NaBrF2 (P63/mmc)
functional: HSE06
remark: doubtful: the cell is unstable against strain in DFT
single-crystal elastic constant C11: 36.89 GPa
single-crystal elastic constant C12: 12.74 GPa
single-crystal elastic constant C13: 18.87 GPa
single-crystal elastic constant C33: 71.36 GPa
single-crystal elastic constant C44: -2.76 GPa

YBr2Cl (P1)
functional: LDA
direction-averaged hole mass mh (harmonic mean): 0.960 m_0

BaPdZnAl (R3m)
functional: HSE06
Debye temperature (elastic): 196.8 K

PdAgC2 (R-3m)
functional: LDA
remark: doubtful: it includes the strain energy of another functional's geometry
formation energy from the elements: 1.7 eV per atom

Zn3HgW2O8 (P1), +2.4% uniaxial strain along [001]
functional: r2SCAN
cell volume per atom: 14 Å^3/atom

wurtzite ZnO (P63mc), +1.6% biaxial strain in the (10-10) plane
functional: TASK
calculated minimum direct band gap: 1.969 eV
measured: unstrained ZnO (hexagonal, P63mc): band gap 3.3 eV

Pb2CaS3 (P-3m1)
functional: PET-OMat-S (machine-learned potential)
bulk modulus K: 54 GPa

Ba2F5 (Ibam)
functional: PET-MAD-S 1.6 (machine-learned potential)
formation energy from the elements: -3.6 eV per atom

Zr5Nb3Pd2 (Amm2)
functional: LDA
remark: doubtful: it includes the strain energy of another functional's geometry
formation energy referenced to the Fmmm phases of Nb4Pd and Zr4Pd: 101.9 meV atom⁻¹

ordered Cs0.5K0.25Rb0.25AuSe (Imm2), +2% uniaxial strain along [100]
functional: r2SCAN
cell volume per atom: 35 Å^3/atom

Y2C electride (R-3m)
functional: HSE06
remark: without LO-TO splitting
highest optical phonon frequency at Γ: 400 cm^-1

TiS3 (Cmcm), -0.75% biaxial strain in the (010) plane
functional: HSE06+D3(BJ)
calculated minimum direct band gap: 0.894 eV
ΔE vs. the undeformed cell: 1.540 meV atom⁻¹
mean in-plane stress (negative in compression): -1.452 GPa
measured: unstrained TiS3 (P21/m): optical gap 1.0 eV (rounded literature value)

Y2SiTe (I41/amd)
functional: PBEsol
single-crystal elastic constant C33: 156.8 GPa
single-crystal elastic constant C44: 25.16 GPa
isotropic Poisson ratio (VRH): 0.252
longitudinal wave speed cL in a polycrystal: 4.798 km/s
polycrystalline transverse sound velocity: 2.762 km/s
Debye temperature (elastic): 307.3 K

ordered YSc0.5In0.5N2 (P4/mmm), +3% biaxial strain in the (001) plane
functional: HSE06
calculated VBM–CBM gap: 0.5 eV

ZrSi2 (I4/mmm)
functional: HSE06
calculated VBM–CBM gap: 0.0 eV
measured: ZrSi2 (Cmcm): band gap 0 eV (metallic, no gap)

HfZr2Pt3Sn3 (Amm2), on the lattice of HfZr2Pt3Zn3
functional: PBEsol
calculated VBM–CBM gap: 0.0 eV